Task: estimate the DFT-PBEsol result for CoCu6Pt (P4/mmm, no. 123) ((001) plane strained biaxially by +1.6%).
Answer: a-axis lattice constant 3.693 Å, cell parameter along the c axis 6.944 Å, density 11.14 g/cm^3, average nearest-neighbor distance ⟨d_NN⟩ 2.509 Å, minimum distance from Cu to its nearest neighbors 2.483 Å and maximum distance from Cu to its first-shell neighbors 2.611 Å

Q: What does DFT (r2SCAN) give for In4AsSb3 (Fmm2)?
A: The V/N is 33.5 Å³/atom.

Task: estimate the DFT (r2SCAN) result for MoTa6 (I4/mmm, no. 139) (under 6 GPa).
Answer: DOS near E_F (about ±0.2 eV) 1.103 states/eV per atom

Q: What does DFT-PBEsol give for CoPd4 (I4/m, no. 87) (ferromagnetically ordered)?
A: The a-axis lattice constant is 6.039 Å, the cell parameter along the c axis is 3.806 Å, the density is 11.59 g/cm^3 and the average nearest-neighbor distance ⟨d_NN⟩ is 2.673 Å.

Q: What does DFT (r2SCAN) give for Mo2NbTa3 (I4/mmm, no. 139)?
A: The V/N is 17.1 Å³/atom.

Q: What does SevenNet-0 (machine-learned potential) give for AsCuEu (P-62m, no. 189)?
A: The energy relative to the I41md phase is 124.9 meV per atom.

Task: estimate the LAK result for CNb2 (P-3m1, no. 164).
Answer: DOS near E_F (about ±0.2 eV) 0.285 states/eV per atom and ⟨v_F⟩ 3.932 10⁵ m/s

Q: What does r2SCAN+SOC give for AlInNbZr (P4mm, no. 99)?
A: The DOS near E_F (about ±0.2 eV) is 0.472 states/eV per atom.

Q: What does r2SCAN50 give for Li2O4U (Cmmm, no. 65)?
A: The calculated minimum direct band gap is 7.715 eV.

Task: estimate the MACE-MPA-0 (machine-learned potential) result for Co4GaMn3 (P4/mmm, no. 123) (remark: without LO-TO splitting).
Answer: top zone-centre optical mode 285 cm-1

Q: What does DFT-PBEsol give for Nb3GaN (Cmcm) (-1.6% biaxial strain in the (001) plane)?
A: The DOS near E_F (about ±0.2 eV) is 0.508 states/eV per atom, the total energy per atom referenced to zero strain is 9.235 meV per atom and the average in-plane stress (σ_xx + σ_yy)/2 (tensile > 0) is -6.684 GPa.

Task: estimate the rMS-RPBEl result for HfPtS8Sn2 (C2/m, no. 12).
Answer: calculated band gap 1.01 eV

Q: What does GW (G0W0@r2SCAN) give for CdS (P3m1, no. 156) (cell parameters taken from HgS)?
A: The calculated minimum direct band gap is 2.083 eV.
As measured, unstrained CdS (P63mc) has a band gap of 2.4 eV (bulk).

Q: What does hybrid DFT (HSE06) give for CoGe2 (I4/mcm, no. 140)?
A: The formation energy is 0.10 eV/atom.

Q: What does hybrid DFT (HSE06) give for Pb4SSeTe2 (P4/mmm)?
A: The calculated band gap is 0.46 eV.

Task: estimate the rVV10 result for C10H2Cl2O2S2 (P21/c) (at 2 GPa).
Answer: lowest optical phonon frequency at Γ (imaginary shown as negative) 14.61 cm-1

Task: estimate the SevenNet-0 (machine-learned potential) result for Ga5IrU (P4/mmm, no. 123) (ε_[100] = +1%, uniaxial).
Answer: lowest optical phonon frequency at Γ (imaginary shown as negative) 70.41 cm-1

Q: What does r2SCAN+D3(BJ) give for InTeBr (C2/m) (on the lattice of RhTeBr)?
A: The DOS near E_F (about ±0.2 eV) is 0.077 states/eV per atom.

Q: What does DFT (r2SCAN) give for AlLaO3 (P3m1, no. 156)?
A: The V/N is 13.5 Å³/atom.
As measured, AlLaO3 (Pm-3m) has a volume of 11.08 Å³/atom (diffraction).

Task: estimate the EAM (force field) result for Co4FeNi4 (I4/mmm, no. 139).
Answer: C44 110.6 GPa, Voigt-Reuss-Hill Poisson ratio ν_VRH 0.325, polycrystalline longitudinal elastic wave velocity v_l 5.485 km s⁻¹, shear sound speed (polycrystalline) 2.796 km s⁻¹ and Θ_D (elastic) 418.4 K

Q: What does DFT-PBEsol give for inverse Heusler CoFe2Si?
A: The formation energy is -0.42 eV/atom.

Q: What does DFT (r2SCAN) give for CoTa8 (I4/mmm, no. 139) ((001) plane strained biaxially by -3%)?
A: The a-axis lattice constant is 9.343 Å, the cell parameter along the c axis is 3.430 Å, the density is 16.71 g/cm^3, the average nearest-neighbor distance ⟨d_NN⟩ is 2.755 Å, the minimum distance from Co to its nearest neighbors is 2.737 Å and the maximum distance from Co to its first-shell neighbors is 2.737 Å.

Task: estimate the WC result for BaNi2Sb2Zr (R3m, no. 160) (cell parameters taken from CaZrNi2Sb2).
Answer: calculated minimum direct band gap 0.663 eV

Task: estimate the r2SCAN+rVV10 result for BiFeO3 (P4mm) (+2.4% uniaxial strain along [110], other dimensions held).
Answer: magnetic moment per atom 0.00 Bohr magnetons per atom
As measured, BiFeO3 (perovskite) has a saturation moment per atom of 0.01 μB (in a saturating field, 5 K, weak ferromagnetism of canted antiferromagnet, epitaxial film, SQUID magnetometry).